When C7BrF4N (Pna21) is measured, a = 14.674, b = 8.28, c = 6.137 Å (180 K, X-ray diffraction, on the paper's own axes). According to HSE06+D3, C$_7$BrF$_4$N (space group Pna2$_1$) (under an applied pressure of 4 GPa) has a cell parameter a of 13.18 Å, a unit-cell edge length b of 7.978 Å, a c-axis length of 5.893 Å, a density ρ of 2.723 g cm⁻³, a mean NN distance of 1.349 Å and a shortest Br–neighbor distance in the first coordination shell of 1.842 Å.

According to HSE06 hybrid DFT, Ca$_5$MgTe$_5$S (space group Cm) (+1.5% equibiaxial strain in (100)) has an average volume per atom of 30.6 Å³ per atom.

According to HSE06 hybrid DFT, CsGeBiI$_6$ (space group P312) has an enthalpy of formation of -0.80 eV per atom.

At the G0W0+BSE level, ZnCN2 (space group P63/mmc) shows an E$_b$ (lowest direct exciton) of 0.465 eV and a 589 nm refractive index with excitonic contributions included of 2.075.